When TaNbAl6 (space group C2/m) (+1.6% uniaxial strain along [001]) is calculated with CHGNet 0.3.0 (machine-learned potential), the mean atomic volume is 16 Å³/atom.
When Heusler Co2MnSb is calculated with WC, the total magnetic moment per atom is 1.5 μ_B/atom.
We ran optB88-vdW on NiMn (space group No. 38) (+3% axial strain in the [010] direction) and found that its largest on-site spin moment is 2.466 Bohr magnetons, its E_strain is 2.730 meV per atom and its uniaxial tensile stress (negative in compression) is 1.475 GPa.
When AlBiSc2O6 (space group No. 146) is calculated with hybrid DFT (HSE06), the computed direct gap Eg,dir is 4.145 eV.
We ran DFT (PBE) on B5AlN6 (space group No. 146) (under uniaxial strain of +2% in the [0001] direction, other dimensions fixed) and found that its E_strain is 5.449 meV per atom and its uniaxial tensile stress (negative in compression) is 12.95 GPa.
We ran MACE-MPA-0 (machine-learned potential) on AlCo2Ti (space group No. 123) (under biaxial strain of +3% in the (110) plane, other dimensions fixed) and found that its E_strain is 25.27 meV per atom and its average in-plane normal stress (+ tensile, − compressive) is 10.26 GPa.
We ran DFT (r2SCAN) on Sr3Hf3Al2C2 (space group P-4m2) and found that its average DOS within approximately ±0.2 eV of the Fermi level is 0.311 states/eV per atom.
We ran DFT (PBE) on NbTaN2 (space group No. 164) (-2.4% (0001) biaxial strain) and found that its relative change in the (0001) interplanar spacing is 1.258 %.
When In5GaAs6 (space group P31m) is calculated with PET-OMAD-S (machine-learned potential), the arithmetic mean of the Voigt and Reuss shear moduli is 25.48 GPa, the Young's modulus (Voigt–Reuss–Hill average) is 66.09 GPa, the single-crystal elastic constant C11 is 90.18 GPa, the single-crystal elastic constant C12 is 41.54 GPa, the single-crystal elastic constant C13 is 29.69 GPa and the single-crystal elastic constant C33 is 105.8 GPa.
When wurtzite InSb (space group No. 186) is calculated with MACE-MPA-0 (machine-learned potential) (remark: without LO-TO splitting), the top zone-centre optical mode is 173 cm⁻¹. Measurements on InSb (F-43m) find a highest zone-centre phonon of 179.5 cm⁻¹ (300 K, THz-TDS and far-FTIR reflectivity).
When ottemannite Sn2S3 (space group Pnma) is calculated with DFT (PBE), the computed energy gap is 0.4 eV. When it is measured, the band gap is 1.15 eV (powder, optical measurement).
When VH2 (space group No. 225) (using the TiH2 cell parameters) is calculated with DFT (PBE), the mean nearest-neighbor separation is 1.915 Å and the mean distance between the vanadium site and the 8 closest atoms is 1.915 Å.
We ran DFT (PBEsol) on Ba3Zr3Sn2C2 (space group P-4m2) and found that its average DOS within approximately ±0.2 eV of the Fermi level is 0.625 states/eV per atom.
We ran PET-OMat-S (machine-learned potential) on Cd3Li (space group No. 221) and found that its longitudinal sound velocity vl (polycrystalline) is 2.550 km s⁻¹, its polycrystalline shear wave velocity is 0.995 km s⁻¹ and its Debye temperature ΘD from the average sound velocity is 122.1 K.
We ran DFT (PBEsol) on MoZrN2 (space group No. 187) (under 2.5 GPa) and found that its mean atomic volume is 11 Å³/atom.
When a 2D slab of ZrSe2 (uniaxial Δa/a0 = +1.2%, with a the shortest lattice vector) is calculated with DFT (PBEsol), the ionization potential is 5.5 eV.
We ran PBE+D3(BJ) on MoW3Se8 (space group No. 44) (+1% (010) biaxial strain) and found that its E_strain is 2.664 meV per atom and its average in-plane normal stress (+ tensile, − compressive) is 2.212 GPa.
When Cu2SSe (space group No. 99) is calculated with rev-vdW-DF2 (remark: doubtful), the mass per unit volume is 5.533 g/cm³ and the cell length c is 5.164 Å.
We ran DFT (r2SCAN) on CrCs3F7 (space group No. 127) and found that its total magnetic moment per atom is 0.2 μ_B/atom.
When Ti2ZrPb3O9 (space group No. 164) is calculated with DFT (PBE), the E_f is -2.4 eV per atom.
When InGaN2 (space group No. 12) is calculated with DFT (PBEsol), the mass per unit volume is 7.814 g/cm³, the mean nearest-neighbor separation is 2.089 Å, the cell length a is 16.48 Å, the b-axis length is 3.155 Å, the cell length c is 5.517 Å and the lattice parameter β (conventional cell) is 109.1 degrees.
When MoW2Si6 (space group No. 21) is calculated with DFT (PBEsol), the cell length a is 4.576 Å, the b-axis length is 7.933 Å, the cell length c is 6.593 Å, the mass per unit volume is 8.771 g/cm³, the mean nearest-neighbor separation is 2.556 Å and the distance from tungsten to the closest atom in its first coordination shell is 2.571 Å.
When Zn2GeSiN4 (space group No. 4) (-1% axial strain in the [100] direction) is calculated with HSE06@PBE, the computed direct gap Eg,dir is 3.946 eV.
We ran DFT (PBEsol) on PdFe (space group No. 221) (remark: not the ground state) and found that its mean atomic volume is 13 Å³/atom.
We ran MACE-MPA-0 (machine-learned potential) on Y2Sc2AlInSb6 (space group P2/m) and found that its E_f is -0.6 eV per atom.
We ran r2SCAN+rVV10 on Mo2Se3Te (space group No. 44) (-1.5% (010) biaxial strain) (remark: doubtful) and found that its conduction-band effective mass is 0.51 mₑ.
When VCrS4 (space group No. 187) (-1.5% (0001) biaxial strain) is calculated with PBE+D3(BJ), the relative change in the (0001) interplanar spacing is 0.631 %.
We ran DFT (PBE) on CsFeS2 (space group Immm) (+0.5% uniaxial strain along [010]) (remark: doubtful: it relaxed to a cell whose proportions differ from the given one's by over 8%) and found that its conduction-band effective mass is 3.08 mₑ.
When Zn4SSe2Te (space group P3m1) (+2.4% biaxial strain in the (0001) plane, other dimensions held) is calculated with GW (G0W0 from PBE), the computed direct gap Eg,dir is 1.134 eV.
When FeCrNa2O4 (space group No. 74) is calculated with PBE+U, the cell length a is 6.218 Å, the b-axis length is 6.240 Å and the cell length c is 8.804 Å.
When Li3N (space group P6/mmm) is calculated with SevenNet-0 (machine-learned potential) (remark: without LO-TO splitting), the top zone-centre optical mode is 789 cm⁻¹.
We ran DFT (PBE) on Cs2SnICl5 (space group I4mm) and found that its conduction-band effective mass is 0.55 mₑ.